Within BEEF-vdW, CaTa4O11 in No. 182 is found to have a lattice constant a of 6.292 Å and a lattice constant c of 12.364 Å. In the lab, CaTa4O11 (P6322) shows a = 6.217, c = 12.271 Å (diffraction).
tetragonal spinel ZnMn2O4 was studied in r²SCAN+D4, where its lattice constant a equals 5.705 Å and its lattice constant c equals 9.436 Å. In the lab, ZnMn2O4 (I41/amd) shows a = 5.74, c = 9.15 Å (hetaerolite).
K3SmAs2S8 in No. 15 was studied in r²SCAN+D4, where its lattice constant a equals 10.391 Å, its lattice constant b equals 18.739 Å, its lattice constant c equals 8.804 Å and its cell angle β equals 116.69 degrees.
Within PBE, SrHfO3 in Pnma is found to have a lattice constant a of 5.846 Å, a lattice constant b of 8.225 Å and a lattice constant c of 5.806 Å. Measurements on it find a = 4.069 Å (perovskite, on the paper's own axes).
CaSnO3 in No. 62 was studied in PBEsol, where its lattice constant a equals 5.687 Å, its lattice constant b equals 7.890 Å and its lattice constant c equals 5.506 Å. Experimentally, it has a = 3.92 Å (perovskite, cubic or pseudocubic perovskite cell, on the paper's own axes).
Bi2Mo3O12 in No. 14 was studied in PBE+U, where its lattice constant a equals 7.810 Å, its lattice constant b equals 11.703 Å, its lattice constant c equals 12.022 Å and its cell angle β equals 113.13 degrees.
hexagonal La2O2S in No. 164 was studied in r²SCANh, where its lattice constant a equals 4.054 Å and its lattice constant c equals 6.958 Å. When it is measured, a = 4.04 Å (hexagonal).
GdCd4O(BO3)3 in No. 8 was studied in rev-vdW-DF2, where its lattice constant a equals 7.953 Å, its lattice constant b equals 15.764 Å, its lattice constant c equals 3.537 Å and its cell angle β equals 99.91 degrees.